Computed values

| formula | space group | case | theory | remark | result | experimental value |
|---|---|---|---|---|---|---|
| MnGaGe | P4/nmm | +2.4% biaxial strain in the (001) plane | WC | - | density of electronic states g(E) within roughly 0.2 eV on either side of the Fermi level 0.716 states/eV per atom; spin polarization around the Fermi energy -60.42 %; largest on-site spin moment 1.668 μB; magnetocrystalline anisotropy energy (positive for an easy axis) 0.080 meV per atom; MAE per unit volume (positive for easy-axis anisotropy) 0.847 MJ/m³; μ_orb of the most magnetic element 0.033 μB | unstrained MnGaGe (Cu2Sb type, P4/nmm): ordered moment 1.66 μB (for Mn, M(I) site) |
| VZr2SSe5 | P3m1, No. 156 | - | r2SCAN+D3(BJ) | - | density of electronic states g(E) within roughly 0.2 eV on either side of the Fermi level 0.267 states/eV per atom; spin polarization around the Fermi energy 70.39 %; largest on-site spin moment 1.503 μB | - |
| PtW2Ta | Fm-3m, No. 225 | - | PBEsol | - | density of electronic states g(E) within roughly 0.2 eV on either side of the Fermi level 1.237 states/eV per atom; average band velocity magnitude at E_F 2.571 10⁵ m/s | - |
| GaCoSc2 | P4/mmm, No. 123 | - | LDA | - | density of electronic states g(E) within roughly 0.2 eV on either side of the Fermi level 0.658 states/eV per atom; average band velocity magnitude at E_F 3.761 10⁵ m/s; largest on-site spin moment 0.000 μB | - |
| Mo5Cr | C2/m | +1% uniaxial strain along [010] | OFR2 | - | density of electronic states g(E) within roughly 0.2 eV on either side of the Fermi level 0.629 states/eV per atom | - |
| BaPd2Si | P63/mmc | - | r²SCAN | - | density of electronic states g(E) within roughly 0.2 eV on either side of the Fermi level 0.580 states/eV per atom | - |
| Cu2AgAsTe3S | Cm, No. 8 | - | r²SCAN | - | density of electronic states g(E) within roughly 0.2 eV on either side of the Fermi level 0.112 states/eV per atom | - |
| V5Te4 | I4/m, No. 87 | - | GAM | - | density of electronic states g(E) within roughly 0.2 eV on either side of the Fermi level 0.726 states/eV per atom; spin polarization around the Fermi energy -6.50 %; largest on-site spin moment 0.125 μB | - |
| rhombohedral perovskite NiLaO3 | - | - | r²SCAN | - | density of electronic states g(E) within roughly 0.2 eV on either side of the Fermi level 0.297 states/eV per atom | - |
| PdCo2La6 | P-31m, No. 162 | - | PBEsol | - | density of electronic states g(E) within roughly 0.2 eV on either side of the Fermi level 1.099 states/eV per atom; shear modulus (VRH average) 9.93 GPa; VRH Young's modulus 25.82 GPa; C11 41.60 GPa; C12 14.90 GPa; C13 12.04 GPa | - |
| Sr5Pt4 | C2/m | on the lattice of Ca5Pt4 | r²SCAN | doubtful | density of electronic states g(E) within roughly 0.2 eV on either side of the Fermi level 0.254 states/eV per atom | - |
| NiV3 | Pm-3n, No. 223 | - | rVV10 | - | density of electronic states g(E) within roughly 0.2 eV on either side of the Fermi level 1.553 states/eV per atom | - |
| Ti2CoPd2Si4 | P-3m1 | +1.6% uniaxial strain along [11-20], other dimensions held | r²SCAN | - | density of electronic states g(E) within roughly 0.2 eV on either side of the Fermi level 0.594 states/eV per atom; total energy per atom referenced to zero strain 2.941 meV per atom; longitudinal stress in uniaxial tension (+) or compression (−) 3.659 GPa | - |
| NiCoGe2Si2 | R3m, No. 160 | +2% biaxial strain in the (0001) plane | r²SCAN | - | density of electronic states g(E) within roughly 0.2 eV on either side of the Fermi level 0.204 states/eV per atom; total energy per atom referenced to zero strain 8.963 meV per atom; average in-plane stress (tensile positive) 5.258 GPa | - |
| NiCo | P4/nmm, No. 129 | - | PBEsol+SOC | - | density of electronic states g(E) within roughly 0.2 eV on either side of the Fermi level 1.109 states/eV per atom; largest on-site spin moment 1.632 μB; maximum on-site orbital magnetic moment (absolute value) 0.071 μB | NiCo (alloy, Fm-3m): ordered moment 1.8 μB (for Co, neutron diffuse scattering) |
| NiPtBa2S6 | Fm-3m, No. 225 | - | HSE06 | - | density of electronic states g(E) within roughly 0.2 eV on either side of the Fermi level 0.664 states/eV per atom | - |
| Ga3IrTi2 | R-3m, No. 166 | - | HSEsol | - | density of electronic states g(E) within roughly 0.2 eV on either side of the Fermi level 0.412 states/eV per atom | - |
| Ga2Pd2PtLa | Cmmm, No. 65 | - | LAK | - | density of electronic states g(E) within roughly 0.2 eV on either side of the Fermi level 0.459 states/eV per atom | - |
| CuIrMoW | Pmm2, No. 25 | +2% uniaxial strain along [010] | PBEsol | - | density of electronic states g(E) within roughly 0.2 eV on either side of the Fermi level 0.676 states/eV per atom; average band velocity magnitude at E_F 4.066 10⁵ m/s; total energy per atom referenced to zero strain 7.543 meV per atom; longitudinal stress in uniaxial tension (+) or compression (−) 8.553 GPa | - |
| Al4Cu3La2Mg | P-4m2, No. 115 | -3.6% biaxial strain in the (100) plane, other dimensions held | HSE06 | - | density of electronic states g(E) within roughly 0.2 eV on either side of the Fermi level 0.479 states/eV per atom | - |
| Ta2ZrSiC4 | R3m, No. 160 | - | r²SCAN | - | density of electronic states g(E) within roughly 0.2 eV on either side of the Fermi level 0.188 states/eV per atom | - |
| ZnTiMg | P4/nmm, No. 129 | on the lattice of MgHfZn | r²SCAN | - | density of electronic states g(E) within roughly 0.2 eV on either side of the Fermi level 0.679 states/eV per atom | - |
| CaSi2 | P42/mnm | - | HSE06 | - | density of electronic states g(E) within roughly 0.2 eV on either side of the Fermi level 0.177 states/eV per atom | - |
| Fe2MnScC | P4/mmm, No. 123 | - | PBEsol | doubtful | density of electronic states g(E) within roughly 0.2 eV on either side of the Fermi level 1.068 states/eV per atom; shear modulus (VRH average) 105.2 GPa; VRH Young's modulus 267.1 GPa; C11 408.9 GPa; C12 137.6 GPa; C13 73.47 GPa | - |
| TiWCSi | R3m, No. 160 | - | LDA | - | density of electronic states g(E) within roughly 0.2 eV on either side of the Fermi level 0.736 states/eV per atom; average band velocity magnitude at E_F 3.709 10⁵ m/s | - |
| AlGaZn2La | Imm2, No. 44 | - | AM05 | - | density of electronic states g(E) within roughly 0.2 eV on either side of the Fermi level 0.292 states/eV per atom | - |
| AlCdMg6 | P4/mmm, No. 123 | - | TPSS | - | density of electronic states g(E) within roughly 0.2 eV on either side of the Fermi level 0.388 states/eV per atom | - |
| Li5La | F-43m, No. 216 | - | r2SCAN+SOC | doubtful: the average over energy may be far from the value at the Fermi level itself, and can even change the other way | density of electronic states g(E) within roughly 0.2 eV on either side of the Fermi level 0.575 states/eV per atom | - |
| kotulskite (palladium monotelluride) | - | +1.5% shear strain between [1-100] and [0001] | v2-sregTM | - | density of electronic states g(E) within roughly 0.2 eV on either side of the Fermi level 0.494 states/eV per atom; average band velocity magnitude at E_F 5.703 10⁵ m/s | - |
| Pd2ZrZn | P63/mmc, No. 194 | - | PBEsol | - | density of electronic states g(E) within roughly 0.2 eV on either side of the Fermi level 0.536 states/eV per atom; shear modulus (VRH average) 47.88 GPa; VRH Young's modulus 130.5 GPa; C11 229.6 GPa; C12 135.2 GPa; C13 110.2 GPa | - |
| tetragonal diplatinum silicide | - | - | r2SCAN+D3(BJ)-ATM+SOC | - | density of electronic states g(E) within roughly 0.2 eV on either side of the Fermi level 0.256 states/eV per atom; average band velocity magnitude at E_F 9.707 10⁵ m/s | - |
| 1T-Nb2CS2 | P-3m1, No. 164 | - | rev-vdW-DF2 | - | density of electronic states g(E) within roughly 0.2 eV on either side of the Fermi level 0.289 states/eV per atom | - |